We ran AM05 on BaNi2GeSn (space group I4mm) (+1% uniaxial strain along [110]) and found that its DOS within ~0.2 eV of EF is 0.675 states/eV per atom.

When alpha′-Ag₃In (space group No. 221) is calculated with PBEsol, the DOS within ~0.2 eV of EF is 0.290 states/eV per atom and the total energy with respect to the Cm structure is -56.35 meV/atom.

We ran PBE on alpha-NbPd₃ (under biaxial strain of -1.6% in the (100) plane) and found that its DOS within ~0.2 eV of EF is 0.492 states/eV per atom, its average vF is 4.424 10⁵ m/s, its strain energy is 6.173 meV/atom and its mean in-plane stress (negative in compression) is -4.050 GPa.

When Ta₄VN₅ (space group No. 187) ((0001)-plane biaxial strain: +1.6%, cell clamped out of plane) is calculated with PBEsol, the DOS within ~0.2 eV of EF is 0.079 states/eV per atom, the strain energy is 13.37 meV/atom and the mean in-plane stress (negative in compression) is 12.84 GPa.

When Ru2RhAgAl4 (space group R-3m) is calculated with PBE, the DOS within ~0.2 eV of EF is 0.395 states/eV per atom.

We ran optB88-vdW on bcc Na and found that its DOS within ~0.2 eV of EF is 0.428 states/eV per atom, its average vF is 11.35 10⁵ m/s, its Voigt–Reuss–Hill shear modulus is 4.29 GPa, its Hill-averaged Young's modulus is 11.22 GPa, its elastic stiffness constant C11 is 12.45 GPa and its elastic stiffness constant C12 is 8.42 GPa. Experimentally, it has a shear modulus of 1.7 GPa (295 K, acoustic), a Young's modulus of 6.8 GPa (bcc, 298 K), a C11 of 7.4 GPa (bcc, single crystal, 300 K, adiabatic) and a C12 of 6.22 GPa (single crystal, 299 K, low reliability).

We ran PBEsol on ordered Hf₀.₄Ti₀.₆N (space group No. 166) and found that its DOS within ~0.2 eV of EF is 0.372 states/eV per atom.

We ran rev-vdW-DF2 on ZrWS2 (space group Pmm2) (-3% uniaxial strain along [010]) and found that its DOS within ~0.2 eV of EF is 0.501 states/eV per atom, its average vF is 4.835 10⁵ m/s and its longitudinal stress in uniaxial tension (+) or compression (−) is -7.602 GPa.

We ran PBE on Ti₄Cr₂CN (space group No. 164) and found that its DOS within ~0.2 eV of EF is 0.658 states/eV per atom, its spin polarisation near the Fermi level is -4.88 % and its largest local spin magnetic moment μ_spin is 2.026 Bohr magnetons.

When Zr₂Ag (space group No. 139) (under 3 GPa pressure) is calculated with PBEsol, the DOS within ~0.2 eV of EF is 0.674 states/eV per atom, the average vF is 4.114 10⁵ m/s, the free-carrier plasma energy averaged over all directions is 4.382 eV, the Drude ħω_p (ab-plane component) is 4.222 eV, the Drude plasma energy ħω_p along the c axis is 4.685 eV and the orientation-averaged ρλ product is 12.92 10⁻¹⁶ Ω m².

When TiWAl2 (space group Pmmm) (+6.75% shear strain between [001] and [010]) is calculated with PBE, the DOS within ~0.2 eV of EF is 0.528 states/eV per atom and the average vF is 4.117 10⁵ m/s.

We ran LDA on TaMoSSe₃ (space group No. 156) (under biaxial strain of +0.5% in the (0001) plane) and found that its DOS within ~0.2 eV of EF is 0.451 states/eV per atom.

When orthorhombic NiGe (space group Pnma) (+3% shear strain between [001] and [100]) is calculated with LDA, the DOS within ~0.2 eV of EF is 0.305 states/eV per atom.

We ran vdW-DF-cx on MnFeCo₆ (space group No. 123) (under biaxial strain of +1.6% in the (110) plane) (remark: doubtful) and found that its DOS within ~0.2 eV of EF is 1.288 states/eV per atom, its spin polarisation near the Fermi level is -45.14 % and its largest local spin magnetic moment μ_spin is 2.605 Bohr magnetons.

When ordered CGe₀.₅Si₀.₅ (space group No. 12) (under 6 GPa pressure) is calculated with TPSS, the DOS within ~0.2 eV of EF is 0.153 states/eV per atom.

When Ag₂CuIn (space group No. 156) (under biaxial strain of +0.75% in the (0001) plane) is calculated with rev-vdW-DF2 (remark: doubtful: the k-mesh, or the interpolation on it, may be too coarse), the DOS within ~0.2 eV of EF is 0.303 states/eV per atom.

We ran PBEsol on stannite Cu2MnSnS4 (space group I-42m) and found that its DOS within ~0.2 eV of EF is 0.107 states/eV per atom, its spin polarisation near the Fermi level is 18.15 % and its largest local spin magnetic moment μ_spin is 4.625 Bohr magnetons. Experiment gives Cu2MnSnS4 (I-42m) an ordered moment of 4.28 μB (single crystal, for Mn, 2 K, single-crystal neutron diffraction).

We ran r²SCAN on CaCoO₃ (space group No. 221) and found that its DOS within ~0.2 eV of EF is 0.598 states/eV per atom, its spin polarisation near the Fermi level is -74.64 % and its largest local spin magnetic moment μ_spin is 2.011 Bohr magnetons.

When ordered Cu₃Al₀.₅Ga₀.₅ (space group No. 25) (under 5 GPa pressure) is calculated with LDA, the DOS within ~0.2 eV of EF is 0.306 states/eV per atom.

When gamma-PtBi₂ (under biaxial strain of -2% in the (0001) plane) is calculated with WC, the DOS within ~0.2 eV of EF is 0.353 states/eV per atom.

We ran LDA on Hf2SSe3 (space group P1) (on the lattice of Pt2SSe3) and found that its DOS within ~0.2 eV of EF is 0.135 states/eV per atom.

When CrNbO₄ (space group No. 119) (under biaxial strain of +0.5% in the (110) plane) is calculated with PBEsol, the DOS within ~0.2 eV of EF is 0.147 states/eV per atom, the spin polarisation near the Fermi level is 71.11 %, the strain energy is 0.311 meV/atom and the mean in-plane stress (negative in compression) is 1.000 GPa.

When Nb₄Ge₃C (space group No. 215) is calculated with PBEsol, the DOS within ~0.2 eV of EF is 0.755 states/eV per atom.

We ran GFN1-xTB (tight binding) on a nanosheet of Nb₂MoS₄Se₂ and found that its DOS within ~0.2 eV of EF is 1.029 states/eV per atom.

We ran PBEsol on KCu₃VS₄ (space group No. 215) and found that its DOS within ~0.2 eV of EF is 0.465 states/eV per atom, its spin polarisation near the Fermi level is 99.94 % and its largest local spin magnetic moment μ_spin is 0.786 Bohr magnetons.

When alpha-Ti (under biaxial strain of -2.4% in the (101̄0) plane) is calculated with PBE, the DOS within ~0.2 eV of EF is 1.091 states/eV per atom and the average vF is 2.605 10⁵ m/s.

We ran r²SCAN on ZrNb₃N₄ (space group No. 166) (under 6 GPa pressure) (remark: doubtful) and found that its DOS within ~0.2 eV of EF is 0.434 states/eV per atom.

When Au₂AgIn (space group No. 156) is calculated with PBE, the DOS within ~0.2 eV of EF is 0.241 states/eV per atom and the average vF is 10.52 10⁵ m/s.

We ran rev-vdW-DF2 on Ta2MoRu3Si3 (space group Amm2) (on the lattice of Zr2MoRu3Si3) (remark: doubtful: the average over energy may be far from the value at the Fermi level itself, and can even change the other way) and found that its DOS within ~0.2 eV of EF is 0.759 states/eV per atom.

We ran LDA on CuPdNiZn (space group No. 216) (remark: doubtful) and found that its DOS within ~0.2 eV of EF is 0.245 states/eV per atom.

When W₆PdZn (space group No. 123) is calculated with RPBE, the DOS within ~0.2 eV of EF is 0.592 states/eV per atom.

When Sn₂Si₃CGe₄ (space group No. 160) is calculated with PBEsol (remark: doubtful), the DOS within ~0.2 eV of EF is 0.139 states/eV per atom.